Computed values

At the GGA-PBEsol level, diopside (CaMgSi2O6) (space group C2/c) shows a bulk modulus K of 107 GPa. When CaMgSi2O6 (C2/c) is measured, the bulk modulus is 112.4 GPa (single crystal, single-crystal X-ray P-V data to 9.97 GPa).

According to GGA-PBE, zirconium tungstate (ZrW2O8) (space group P213) has a bulk modulus K of 90 GPa. In experiments on it, the bulk modulus is 72.5 GPa (cubic).

At the r²SCAN+D4 level, ulexite (NaCaB5O6(OH)6·5H2O) shows a bulk modulus K of 42 GPa.

According to HSEsol, zinc-blende gallium antimonide (space group F-43m) has a bulk modulus K of 58 GPa. In experiments on GaSb (F-43m), the bulk modulus is 56.3 GPa (zincblende).

According to revPBE, lanthanum hexaboride (LaB6) (space group Pm-3m) has a bulk modulus K of 169 GPa. In the lab, it shows a bulk modulus of 163.2 GPa (single crystal, 300 K, derived from measured elastic constants, sound velocity).

At the PET-OMat, Reuss's bound at 300 K, on a structure that the potential relaxed and DFT didn't level, δ-titanium nitride shows a bulk modulus K of 263 GPa. As measured, it has a bulk modulus of 277 GPa.

At the r²SCAN level, A-type lanthanum oxide shows a bulk modulus K of 122 GPa. In experiments on it, the bulk modulus is 113 GPa (powder, high-pressure equation of state).

At the r²SCAN level, L12-ordered CoPt3 shows a bulk modulus K of 244 GPa.

According to rVV10, Reuss's bound, as under hydrostatic pressure, rhombohedral bismuth has a bulk modulus K of 32 GPa. Experiment gives Bi (R-3m) a bulk modulus of 31.6 GPa.

At the vdW-DF2, under hydrostatic pressure level, scheelite-type barium tungstate (space group I41/a) shows a bulk modulus K of 58 GPa. Experiment gives it a bulk modulus of 57 GPa.

According to BEEF-vdW, jadarite (NaLiHSiB3O8) has a bulk modulus K of 58 GPa.

According to PET-MAD, Reuss's bound at 300 K, on a structure that the potential relaxed and DFT didn't, rock-salt yttrium antimonide has a bulk modulus K of 57 GPa. Experimentally, YSb (Fm-3m) has a bulk modulus of 58 GPa (synchrotron powder X-ray diffraction under pressure).

At the GGA-PBE level, RbTiO(PO4) (space group Pna21) shows a bulk modulus K of 78 GPa.

According to rev-vdW-DF2, B2 thallium bromide has a bulk modulus K of 24 GPa. Experimentally, it has a bulk modulus of 21.3 GPa (CsCl structure, 300 K, isothermal, corrected from adiabatic value).

At the RPA level, layered LiCoO2 (space group R-3m) (on the r2SCAN+U structure) (remark: Reuss's bound; only a stand-in for this quantity) shows a bulk modulus K of 149 GPa. In experiments on LiCoO2 (R-3m), the bulk modulus is 149 GPa (powder, high-pressure X-ray diffraction).

According to PBE+D3, Ce7Ni3 (space group P63mc) (remark: it relaxed far from the starting structure) has a bulk modulus K of 57 GPa. Measurements on Ce7Ni3 (P63mc) find a bulk modulus of 24.6 GPa (298 K, isothermal).